Calculations on Li2SnF6 (space group P42/mnm) with DD-RSH-CAM yield a calculated widest gap near the Fermi level of 12.01 eV and a calculated gap between filled and empty levels of 12.01 eV.

With DFT-HSE06, we obtain for As substituting for P in chalcopyrite CdGeP2 (space group I-42d) (1 in 16) a calculated widest gap near the Fermi level of 1.621 eV and a calculated gap between filled and empty levels of 1.621 eV. Measurements on undoped CdGeP2 (chalcopyrite, I-42d) find a band gap of 1.72 eV (298 K, direct).

With DD-RSH-CAM, we obtain for trigonal GeBi₄Te₇ (space group P-3m1, #164) a calculated widest gap near the Fermi level of 0.787 eV and a calculated gap between filled and empty levels of 0.787 eV. Experimentally, GeBi4Te7 (P-3m1) has a band gap of 0.21 eV (powder, temperature dependence of resistivity in the intrinsic region).

Calculations on P substituting for C (5-fold site) in Mg2C3 (space group C2/m) (1 in 24) with DFT-r2SCAN yield a calculated widest gap near the Fermi level of 0.821 eV and a calculated gap between filled and empty levels of 0.000 eV.

Calculations on Ge at the Se position (Ge_Se) (site 3 of 3) in wurtzite-stannite Cu₂ZnSiSe₄ (1 of 16 replaced) with DD-r²SCANH yield a calculated widest gap near the Fermi level of 0.850 eV and a calculated gap between filled and empty levels of 0.706 eV. Experimentally, undoped Cu2ZnSiSe4 (orthorhombic, wurtzite-derived, Pmn21) has a band gap of 2.2 eV.

With DFT-HSE06, we obtain for Cd3Hg4ZnTe8 (space group Pm) a calculated widest gap near the Fermi level of 0.595 eV and a calculated gap between filled and empty levels of 0.595 eV.

With DD-r²SCANH, we obtain for a neutral Se vacancy defect (Vac_Se) (site 3 of 6) in monoclinic Ag₂In₂SiSe₆ (space group Cc, #9) (44-atom simulation cell) a calculated widest gap near the Fermi level of 1.966 eV and a calculated gap between filled and empty levels of 1.966 eV. Experimentally, undoped Ag2In2SiSe6 (Cc) has an optical gap of 1.72 eV (single crystal, 200 K).

Calculations on Sc substituting for Nb in ilmenite-type LiNbO3 (space group R-3) (1 in 8) with DFT-HSE06 yield a calculated widest gap near the Fermi level of 3.522 eV, a calculated gap between filled and empty levels of 0.587 eV, a net spin moment of the cell of 2 μB and a largest spin moment on one atom of 0.580 μB. As measured, undoped LiNbO3 (trigonal, R3c) has a band gap of 4.2 eV (single crystal).

Calculations on Au substituting for Hg (site 2 of 2) in MgHgSe2 (space group P1) (25% Au) with optB88-vdW (remark: doubtful) yield a calculated widest gap near the Fermi level of 0.540 eV.

With DFT-HSE06, we obtain for Ti at the Sc position (Ti_Sc) in tetragonal Sc₂CdSe₄ (space group I4₁/amd, #141) (1 of 8 replaced) a calculated widest gap near the Fermi level of 1.380 eV, a calculated gap between filled and empty levels of 1.380 eV and a largest spin moment on one atom of 0.899 μB.

With DFT-PBEsol, we obtain for Cl substituting for Se (next to 3 Ta) in a sheet of TaMoSe4 (1 in 24) a calculated widest gap near the Fermi level of 1.123 eV and a calculated gap between filled and empty levels of 0.000 eV.

Calculations on a neutral In vacancy defect (Vac_In) (next to 4 P) in tetragonal ordered InP₀.₇₅As₀.₂₅ (space group P-4m2, #115) (32-atom simulation cell) with DFT-HSE06 (remark: doubtful: the moment doesn't fit the electron count, so bands are partly filled on this k-mesh) yield a calculated widest gap near the Fermi level of 0.606 eV, a calculated gap between filled and empty levels of 0.000 eV, a net spin moment of the cell of 0.750 μB and a largest spin moment on one atom of 0.123 μB.

With B3PW91, we obtain for Ga at the Nb position (Ga_Nb) in rhombohedral KNbO₃ (1 of 9 replaced) (remark: doubtful: the moment doesn't fit the electron count, so bands are partly filled on this k-mesh) a calculated widest gap near the Fermi level of 3.181 eV, a calculated gap between filled and empty levels of 0.000 eV, a net spin moment of the cell of 1 μB and a largest spin moment on one atom of 0.081 μB.

With LDA+U, we obtain for Br at the F position (Br_F) (next to 2 Cu) in triclinic CuHgF₅ (space group P-1, #2) (1 of 20 replaced) a calculated widest gap near the Fermi level of 1.389 eV and a calculated gap between filled and empty levels of 0.401 eV.

Calculations on Si at the Sb position (Si_Sb) in cubic IrSbTe (space group P2₁3, #198) (1 of 8 replaced) with DFT-HSE06 yield a calculated widest gap near the Fermi level of 1.145 eV and a calculated gap between filled and empty levels of 0.000 eV.

With DFT-HSE06, we obtain for Ge at the Sn position (Ge_Sn) in orthorhombic BeSnPAs (space group I2₁2₁2₁, #24) (1 of 8 replaced) a calculated widest gap near the Fermi level of 1.355 eV and a calculated gap between filled and empty levels of 1.355 eV.

Calculations on Sn substituting for In (next to 2 As and 2 Sb) in In3Al3As4Sb2 (space group Cm) (1 in 9) with DFT-HSE06 yield a calculated widest gap near the Fermi level of 0.660 eV and a calculated gap between filled and empty levels of 0.000 eV.

Calculations on orthorhombic Al₆P₅As (space group C222, #21) with DFT-HSE06 yield a calculated widest gap near the Fermi level of 2.150 eV and a calculated gap between filled and empty levels of 2.150 eV.

Calculations on anatase TiO2 (space group I41/amd) with DFT (LDA) yield a calculated widest gap near the Fermi level of 1.988 eV and a calculated gap between filled and empty levels of 1.988 eV. Measurements on it find a band gap of 3.28 eV (anatase, commercial powder, 9 m2/g).

With DFT-HSE06, we obtain for Al substituting for Cu in CuBC4N4 (space group P-43m) (1 in 4) a calculated widest gap near the Fermi level of 3.340 eV, a calculated gap between filled and empty levels of 0.258 eV, a net spin moment of the cell of 2 μB and a largest spin moment on one atom of 0.154 μB.

Calculations on a neutral Si-on-Sn antisite in SnGeSi12 (space group R3m) (56-atom cell) with DFT-HSE06 yield a calculated widest gap near the Fermi level of 0.690 eV and a calculated gap between filled and empty levels of 0.690 eV.

Calculations on S at the O position (S_O) (site 4 of 4) in orthorhombic La₃InO₆ (space group Cmc2₁, #36) (1 of 24 replaced) with DD-r²SCANH yield a calculated widest gap near the Fermi level of 4.821 eV and a calculated gap between filled and empty levels of 4.821 eV.

Calculations on a neutral Si vacancy defect (Vac_Si) in β-KSiH₃ (space group Pnma, #62) (40-atom simulation cell) with r²SCAN+D4 yield a calculated widest gap near the Fermi level of 1.881 eV and a calculated gap between filled and empty levels of 1.881 eV.

Calculations on Bi substituting for Cu in CuAu-ordered CuInS2 (space group P-4m2) (1 in 8) with r²SCAN+SOC yield a calculated widest gap near the Fermi level of 0.324 eV and a calculated gap between filled and empty levels of 0.324 eV. In experiments on undoped CuInS2 (chalcopyrite, I-42d), the band gap is 1.55 eV (single crystal, optical absorption).